Calculated properties

compound & symmetry & system & experimental value & theory & remark & result \\
\hline
ordered Ge$_{0.25}$Si$_{0.75}$O$_2$ & Cmmm, No. 65 & under biaxial strain of +1.5% in the (001) plane & - & DFT-PBEsol & - & directionally averaged hole effective mass (harmonic mean) 1.299 m_e; mean in-plane stress σ$_∥$ (positive = tensile) 6.454 GPa \\
Nb$_3$Mo$_3$Al$_2$ & R32, No. 155 & - & - & DFT (LDA) & doubtful: it includes the strain energy of another functional's geometry & ΔH$_f$ -0.23 eV/atom \\
wurtzite BP & P6$_3$mc, No. 186 & - & BP (F-43m): volume 11.68 Å³/atom (diffraction) & DFT (LDA) & - & V/N 11.3 Å^3/atom \\
Hf$_2$ZrNbO$_8$ & Amm2, No. 38 & - & - & SevenNet-l3i5 (machine-learned potential) & - & lowest ω$_{opt}$(Γ) (< 0 if imaginary) 62.60 cm⁻¹ \\